Crystal	Space group	Case	Method	Remark	Result	expt.
ordered W0.5Mo0.5S2	Pmmn	isolated sheet, 2-layer	PBE+D3(BJ)	-	cleavage energy 0.56 J m-2	-
MgHg2Te3 (magnesium mercury telluride)	I-4m2	(100) surface plane, thickness t = 6.9 Å	DFT (r2SCAN)	-	electron affinity 3.98 eV	-
Cu4ICl3	P-43m	-	SCAN	-	reciprocal of the direction-averaged inverse hole effective mass 0.787 m₀	-
rutile-type ZrO2	-	-	DFT (PBEsol)	-	theoretical energy band gap 3.50 eV	ZrO2 (phase not stated): band gap 5.8 eV (indirect)
rock-salt ZrC	Fm-3m	-	DFT (PBEsol)	-	formation energy -0.94 eV atom⁻¹	formation enthalpy -45 kcal/mol (298 K)
ordered AlAs0.8Sb0.2	R3m	(11-20) surface plane, thickness t = 6.1 Å	DFT (PBEsol)	-	average distance from each atom to its closest neighbor 2.470 Å; z_max − z_min of the slab's atomic positions 4.984 Å; closest atom–atom distance 2.430 Å	-
ordered In0.8Ga0.2P	R3m	-	r²SCAN+D3(BJ)-ATM	-	reciprocal of the direction-averaged inverse hole effective mass 0.185 m₀	-
Ba-122 (BaFe2As2)	-	neutral Ba vacancy, 25 atoms per supercell	DFT (r2SCAN)	doubtful	density of states N(E) averaged over approximately EF ± 0.4 eV 0.812 states/eV per atom	-
Ru-Ni-Cu compound Ru2Ni2Cu	C2/m	(001) surface plane, thickness t = 16.1 Å	DFT (PBE)	doubtful: it includes the strain energy of another functional's geometry	E_surf 3.05 J m-2	-
alpha-quartz SiO2	P3_221	-	SevenNet-0 (machine-learned potential)	-	volume per atom 13.4 Å^3/atom	volume 12.55 Å³/atom (diffraction)
ordered In0.5Ga1.5BP3	C2	-	DFT (PBEsol)	-	reciprocal of the direction-averaged inverse hole effective mass 0.295 m₀; GH 64.22 GPa; E_Hill 158.9 GPa; largest normal-mode wavenumber at the simulation cell's Brillouin-zone center 676.5 cm⁻¹; Poisson's ratio (Voigt–Reuss–Hill average) 0.237; calculated Vickers hardness (empirical relation) 9.697 GPa	-
ordered HfS1.25Se0.75	Cm	isolated sheet, 2-layer	r²SCAN+D3(BJ)	-	electron affinity 5.06 eV	-